First-principles data

With DFT (PBE), we obtain for AlNbO4 [Pbcn] a calculated widest band gap in the vicinity of the Fermi level of 2.703 eV and a calculated HOMO-LUMO energy gap ΔE_HL of 2.703 eV.
Calculations on an isolated sheet of CoSBr [Pmmn] (1L) with DFT (PBE) yield a density of electronic states g(E) within roughly 0.2 eV on either side of the Fermi level of 0.311 states/eV per atom.
Calculations on the (110) surface of rock-salt CaO [Fm-3m] (10.2 Å film) with DFT (r2SCAN) yield a calculated smallest valence-to-conduction band gap at the same k-point of 2.703 eV. In the lab, bulk CaO (Fm-3m) shows a smallest direct gap of 7.08 eV (assigned to Γ though others put the least direct gap at X, at an unstated temperature).
Calculations on TiPdSi2 [Pmn2_1] with PET-OMAD-S (machine-learned potential) yield a Hill-averaged shear modulus G_H of 49.95 GPa, an E_Hill of 135.5 GPa, a Voigt-Reuss-Hill Poisson ratio ν_VRH of 0.356, an isotropic aggregate V_P of 6.004 km s⁻¹, a S-wave velocity of the polycrystalline material of 2.837 km s⁻¹ and a Debye temperature from elastic constants of 393.6 K.